According to optB88-vdW, a neutral native Cd interstitial (Cdᵢ) in Cd₃SSe₂ [P6₃mc, hexagonal] (48-atom cell) has a total spin magnetic moment of the cell of 0.000 μ_B and a maximum spin magnetic moment on a single atom of 0.000 μ_B.

At the r²SCAN level, a (0 1 0)-oriented surface of Cd₂Hg₂STe₃ [Cm, monoclinic] (9.0 Å film) shows a mean nearest-neighbor separation of 2.645 Å, an extent of the slab's atomic coordinates along the surface normal of 7.495 Å and a shortest nearest-neighbor distance of 2.487 Å.

At the PET-MAD-S 1.6 (machine-learned potential) level, CoHO₂ [R3̄m, rhombohedral] shows an atomic volume of 7.5 Å³/atom. In the lab, CoHO2 (P63/mmc) shows a volume of 7.77 Å³/atom (diffraction).

At the r²SCAN level, a Bi-on-Nb substitution (Bi_Nb) in chromium titanium niobium nitride (Cr₂Ti₃NbN₆) [P3m1, trigonal] (1 in 4) shows an a-axis length of 3.015 Å, a lattice parameter c of 14.85 Å, a doped-site bond distance d_avg, averaged over the 6 nearest neighbours of 2.373 Å and a relative variation of the volume per atom of 2.350 %.

According to SevenNet-l3i5 (machine-learned potential), a neutral vacant Zn site (Va_Zn) (next to 8 Ni and 4 Zn) in Ni-Au-Zn compound Ni₆AuZn₅ [P2/m, monoclinic] (24-atom cell, from the pure elements) has a defect formation energy of 1.85 eV.

According to HSE06, lanthanum aluminum tin silicide (La₂Al₄SnSi₃) [Amm2, orthorhombic] has a calculated band gap Eg of 0.00 eV.

At the r²SCAN level, a (1 0 0)-oriented surface of Ta-V-Co compound TaV₂Co₅ [I4/mmm, tetragonal] (7.2 Å film) (remark: doubtful: it includes the strain energy of another functional's geometry) shows a surface formation energy of 3.17 J/m^2.

At the LDA level, the (100) surface of CoSn2 [I4/mcm] (6.3 Å film) shows a surface formation energy of 0.88 J/m^2.